WC predicts that CsNbO3 (R3m) has an average volume per atom of 14.9 Å^3/atom. Experiment gives CsNbO3 (P21/c) a volume of 18.67 Å³/atom (diffraction).
PET-OMat-S (machine-learned potential) gives ordered In0.75Ga0.25P0.75Sb0.25 (R3m) (under uniaxial strain of -1.5% in the [1-100] direction) a ΔE vs. the undeformed cell of 1.502 meV/atom and a uniaxial stress (tension positive) of -1.180 GPa.
DFT-PBEsol gives ScTiCu (P4/nmm) an elastic constant C33 of 140.2 GPa, an elastic constant C44 of 55.61 GPa, a ħω_p (directional average) of 3.797 eV, a Drude ħω_p (ab-plane component) of 4.252 eV, a ħω_p,c of 2.663 eV and an orientation-averaged ρλ product of 9.778 10⁻¹⁶ Ω m².
DFT-HSE06 predicts that SrCd2O3 (Immm) (remark: doubtful: it includes the strain energy of another functional's geometry) has a formation energy from the elements of -1.56 eV per atom.
DFT-HSE06 predicts that NaRuPb2O6 (R3) (remark: doubtful: it relaxed to a cell whose proportions differ from the given one's by over 8%) has an elastic constant C44 of 30.39 GPa, a highest spin magnetic moment among all atomic sites of 1.729 Bohr magnetons, a polycrystalline Poisson's ratio ν (Hill average) of 0.295, an aggregate compressional wave velocity V_P of 4.015 km/s, a S-wave velocity of the polycrystalline material of 2.163 km/s and an elastic Debye temperature θ_D of 298.0 K.
DFT-HSE06 predicts that Ti3Cu (Pm-3n) (cell parameters taken from Ti3Pd) (remark: doubtful: the average over energy may be far from the value at the Fermi level itself, and can even change the other way) has a D(E) averaged from about 0.2 eV below to about 0.2 eV above E_F of 0.732 states/eV per atom.
DFT-PBEsol predicts that NbMoAs2 (Imm2) has a D(E) averaged from about 0.2 eV below to about 0.2 eV above E_F of 0.411 states/eV per atom, a ⟨v_F⟩ of 4.413 10⁵ m/s, a G_H of 102.5 GPa, a VRH-averaged elastic modulus E of 260.6 GPa, a ħω_p (directional average) of 3.756 eV and an orientation-averaged ρλ product of 16.76 10⁻¹⁶ Ω m².
PET-OMAD-S (machine-learned potential) predicts that ordered Hf0.5Ti0.5GeO4 (Cmmm) (remark: without LO-TO splitting) has a highest Γ-point phonon frequency of 795 cm-1.
PET-OMat-S (machine-learned potential) predicts that ZrPd2Au (I4/mmm) (at 10 GPa) (remark: without LO-TO splitting) has a highest Γ-point phonon frequency of 195 cm-1.
PBEsol0 gives CrSbF6 (R-3) a calculated energy gap of 5.23 eV.
DFT-HSE06 predicts that BaYZn (P4/mmm) has a D(E) averaged from about 0.2 eV below to about 0.2 eV above E_F of 0.917 states/eV per atom.
WC predicts that SrYAl2 (Amm2) (on the lattice of SrCaAl2) has a D(E) averaged from about 0.2 eV below to about 0.2 eV above E_F of 0.718 states/eV per atom and a ⟨v_F⟩ of 3.263 10⁵ m/s.